compound	symmetry	method	result	observed
PrScO3 (praseodymium scandium oxide)	#62	PBEsol	a 5.784 Å; b 8.007 Å; length of lattice vector c 5.584 Å	a = 5.78, b = 8.025, c = 5.608 Å (diffraction, on the paper's own axes)
B2 caesium auride	-	rVV10	a 4.244 Å	a = 4.262 Å (diffraction)
Heusler Mn2VGa	#225	vdW-DF3-opt2	a 5.767 Å	a = 5.914 Å (polycrystal, powder XRD)
SnF4	I4/mmm	rev-vdW-DF2	a 4.122 Å; length of lattice vector c 7.963 Å	a = 4.05, c = 7.93 Å (tetragonal)
HoMnO3	P63cm	PBE	a 6.122 Å; length of lattice vector c 11.483 Å	a = 6.136, c = 11.42 Å (hexagonal)
hP12-WB2	P63/mmc	revTPSS	a 2.997 Å; length of lattice vector c 13.953 Å	a = 2.986, c = 13.887 Å (polycrystal, Guinier X-ray powder diffraction)
Ta3N5 (tritantalum pentanitride)	#63	AM05	a 3.877 Å; b 10.211 Å; length of lattice vector c 10.234 Å	a = 3.886, b = 10.212, c = 10.262 Å (diffraction, on the paper's own axes)
CsPbI2Br	Pnma	HSE06	a 9.062 Å; b 11.754 Å; length of lattice vector c 8.725 Å	-
chalcopyrite silver thioaluminate	-	r²SCAN-L	a 5.753 Å; length of lattice vector c 10.289 Å	a = 5.7, c = 10.26 Å (chalcopyrite, 298 K)
SrHfO3 (strontium hafnium oxide)	#62	r²SCAN+D4	a 5.788 Å; b 8.150 Å; length of lattice vector c 5.758 Å	a = 4.069 Å (perovskite, pseudocubic cell, on the paper's own axes)
rock-salt NaF	Fm-3m	r²SCAN-L	a 4.591 Å	a = 4.62 Å (298 K, x-ray diffraction)
PbCu2O2	#15	HSE06+D3	a 8.112 Å; b 8.121 Å; length of lattice vector c 5.993 Å; ∠(a, c) 133.17 °	a = 8.223, b = 8.289, c = 6.015 Å (diffraction, on the paper's own axes)
FeB-type thorium monosilicide	-	HSE06+D3	a 7.825 Å; b 4.065 Å; length of lattice vector c 5.825 Å	a = 7.88, b = 4.15, c = 5.89 Å (diffraction, on the paper's own axes)
indium(II) telluride-II	-	SCAN	a 6.204 Å	a = 6.154 Å (NaCl type, metastable, retained from high pressure, X-ray powder diffraction)
scheelite-type calcium wolframate	-	vdW-DF-cx	a 5.231 Å; length of lattice vector c 11.291 Å	a = 5.243, c = 11.376 Å (scheelite, single crystal, single-crystal X-ray diffraction)
Zr2InC MAX phase	P63/mmc	LDA	a 3.308 Å; length of lattice vector c 14.781 Å	a = 3.349 Å (powder, X-ray diffraction)